- La₃AlO [P4/mmm]: LDA D(E) averaged from about 0.2 eV below to about 0.2 eV above EF 0.945 states/eV per atom
- elpasolite Cs₂KCuF₆, -2.4% biaxial strain in the (111) plane: AK13 highest spin moment of any atom 1.122 μ_B
- Ti₂VWN₂ [P4mm]: PET-MAD-S 1.6 (machine-learned potential) C44 94.38 GPa, Poisson's ratio from the Hill-averaged bulk and shear moduli 0.329, polycrystalline longitudinal elastic wave velocity vl 5.387 km s⁻¹, aggregate shear-wave velocity VS 2.721 km s⁻¹, Debye temperature derived from elastic moduli 398.5 K
- Cd₆SSe₂Te₃ [Pm]: HSE06 calculated electronic band gap 1.29 eV
- NaCd₂GaSe₄ [I4̄]: r2SCAN lowest optical phonon frequency at Γ (imaginary shown as negative) 44.42 1/cm, ⟨ε∞⟩ 5.738, orientationally averaged refractive index in the long-wavelength limit 2.396
- AlSiCN [P3m1], at 4 GPa: evGW0@r²SCAN calculated electronic band gap 4.89 eV
- BiSb₃Te₆ [Pm]: rVV10 Voigt–Reuss–Hill shear modulus 19.92 GPa, Hill-averaged Young's modulus 50.02 GPa, Poisson's ratio from the Hill-averaged bulk and shear moduli 0.255 [experimental value: BiSb3Te6 (alloy, R-3m): Poisson's ratio = 0.28 (ultrasonic pulse-echo); Bi0.5Sb1.5Te3 (alloy, R-3m): shear modulus = 21.1 GPa (initial sample before powdering, 4 mass% excess Te, ultrasonic), Young's modulus = 48 GPa (polycrystal, spark plasma sintered, grain size about 0.5 um, pulse-echo)]
- Co₃PtSi₄ [R3]: LDA calculated electronic band gap 0.00 eV
- ReNi₂ [Cmcm]: r2SCAN (remark: without LO-TO splitting) top zone-centre optical mode 280 1/cm
- In₂H₂IBr₃ [P3m1]: SG4 (remark: doubtful: it includes the strain energy of another functional's geometry) formation energy from the elements -0.20 eV/atom
- ordered Mg₀.₈Hg₀.₂S₀.₄Se₀.₆ [R3m], +2.4% shear strain between [11-20] and [0001]: PBEsol lowest optical phonon frequency at Γ (imaginary shown as negative) 21.16 1/cm
- Rb₄AgH₅ [R3̄m], on the lattice of Rb4KH5: HSE06 calculated electronic band gap 2.07 eV